Computed values

compound & symmetry & case & measured & functional & remark & result \\
\hline
CdMn$_2$SSe$_2$ & Imm2 & cell parameters taken from CdZn$_2$SSe$_2$ & - & r²SCAN & - & avg. NN distance r$_{NN}$ 2.423 Å; average of the 4 shortest interatomic distances from the Mn site 2.454 Å \\
IrPtNiGa & P4/nmm & - & - & r²SCAN & - & total magnetic moment per atom 0.38 μB per atom \\
TiFe$_4$Ir & F$\bar{4}$3m & AFM ↑↑↓↓ & - & DFT-LDA & - & density of states within about 0.2 eV of the Fermi energy 1.580 states/eV per atom; largest local magnetic moment (spin contribution) 1.251 μ_B; energy referenced to the calculation started from parallel spins 79.44 meV per Fe atom \\
Al4AsSb3 & I-42m & - & - & GGA-PBEsol & without LO-TO splitting & top zone-centre optical mode 348 1/cm \\
Fe$_5$GaSi$_2$ & I4/mmm & - & - & GGA-PBEsol & - & calculated VBM–CBM gap 0.00 eV \\
KInAs & C2/m & cell parameters taken from RbInAs & - & GGA-PBEsol & doubtful: the gap is so narrow that the bands may be inverted & average electron effective mass 0.15 m₀ \\
UPt4B & P6/mmm & - & - & GGA-PBEsol & - & atomic volume 15.8 Å³/atom \\
BaRa$_2$Sc$_3$Si$_3$H$_3$ & R3 & - & - & GGA-PBEsol & doubtful: it relaxed to a cell whose proportions differ from the given one's by over 8% & lowest optical-branch frequency at the BZ center (negative for an imaginary mode) -42.86 1/cm \\
tetragonal Cr$_2$B & - & uniaxial strain ∥ [001]: +2% & unstrained Cr2B (I4/mcm): volume = 9.67 Å³/atom (diffraction) & r²SCAN & - & atomic volume 9.3 Å³/atom \\
Pt10AlGaAs2 & I4/mmm & - & - & HSE & - & bulk modulus B 226 GPa \\
C$_{12}$H$_{14}$N$_4$O$_6$Hg & P$\bar{1}$ & - & - & r2SCAN+D3(BJ) & - & atomic volume 9.6 Å³/atom \\
SrPdSb$_3$ & I4mm & - & - & GGA-PBEsol & without LO-TO splitting & top zone-centre optical mode 161 1/cm \\
FePt$_3$Ni$_2$ & P1 & Cm ordered phase & - & r2SCAN+rVV10 & - & calculated VBM–CBM gap 0.00 eV \\
Zn$_2$BeCd$_3$Se$_6$ & P3m1 & - & - & r²SCAN & - & average electron effective mass 0.12 m₀ \\
Zr$_2$FeAl$_3$ & P6$_3$/mmc & - & - & optB86b-vdW & not the ground state; doubtful & largest local magnetic moment (spin contribution) 0.457 μ_B \\
TiWS$_2$Se$_2$ & P$\bar{3}$m1 & biaxial ε$_∥$ = +1%, (0001) plane & - & GFN1-xTB (tight binding) & doubtful: it relaxed to a cell whose proportions differ from the given one's by over 8% & density of states within about 0.4 eV of the Fermi energy 0.636 states/eV per atom; strain energy per atom 2.059 meV atom⁻¹; mean in-plane stress σ$_∥$ (positive = tensile) 1.678 GPa \\
ScAsO$_3$ & R3m & - & - & DFT-LDA & - & atomic volume 13.8 Å³/atom \\
β-NaFeO2-type MgSiN$_2$ & - & uniaxial strain ∥ [001]: -0.8% & - & r²SCAN & - & atomic volume 10.5 Å³/atom \\
C$_{20}$H$_{16}$Br$_2$ & P$\bar{1}$ & biaxial ε$_∥$ = +1.6%, (001) plane & - & r2SCAN+rVV10 & - & strain energy per atom 0.267 meV atom⁻¹; mean in-plane stress σ$_∥$ (positive = tensile) 0.280 GPa \\
Ag$_6$HgGa & P4/mmm & - & - & HSE & - & formation energy from the elements -0.01 eV/atom \\
Y$_3$C & R$\bar{3}$m & - & - & vdW-DF & - & density of states within about 0.2 eV of the Fermi energy 1.121 states/eV per atom; average Fermi velocity 1.838 10⁵ m/s \\
La$_6$Bi$_3$PS$_2$ & C2/m & - & - & GGA-PBEsol & - & atomic volume 30.0 Å³/atom \\
Sn$_2$Si$_{11}$C & Imm2 & - & - & r²SCAN & - & atomic volume 20.3 Å³/atom \\
TiAlB4 & P6/mmm & +3% biaxial strain in the (11-20) plane & - & rMS-RPBEl & - & density of states within about 0.4 eV of the Fermi energy 0.212 states/eV per atom \\